crystal	space group	system	method	remark	result	lab value
D019 MoCo3	P63/mmc	-	MACE-MPA-0 (machine-learned potential)	-	formation enthalpy -0.04 eV per atom	formation enthalpy -21.2 kJ/mol, or -0.05493 eV/atom (298 K, solid-electrolyte emf data)
Cl	Pbca	external pressure of 2 GPa	rVV10	doubtful: it relaxed to a cell whose proportions differ from the given one's by over 8%	hole effective mass mh* harmonically averaged over directions 1.702 m₀	-
Sr4Ti3O10	I4/mmm	external pressure of 6 GPa	PET-MAD-S 1.6 (machine-learned potential)	-	volume per atom 12.2 Å3/atom	-
NiSi	Pmmn	strained +1.12% in shear between [001] and [010]	DFT (PBEsol)	-	reflectance R at λ = 589 nm 53.19 %; optical constant n at 589 nm 3.440; 589 nm extinction coefficient 3.111; optical constant n at 193 nm 1.759; 193 nm extinction coefficient 2.743	NiSi (Pnma): refractive index 2.431 (at 590.4 nm, polycrystalline film)
ordered TiSe1.5Te0.5	P-6m2	uniaxial strain ∥ [0001]: -2.4%	r2SCAN+D3(BJ)	-	volume per atom 22.9 Å3/atom	-
Rb2K2Pb2SnSi	Amm2	-	DFT (r2SCAN)	-	density of electronic states g(E) within roughly 0.2 eV on either side of the Fermi level 0.652 states/eV per atom	-
Ca2NiGa3Al4	P-4m2	-	WC	-	volume per atom 18.9 Å3/atom	-
K2Ag2CuPdS4	Cm	-	DFT (r2SCAN)	-	formation enthalpy -0.57 eV per atom	-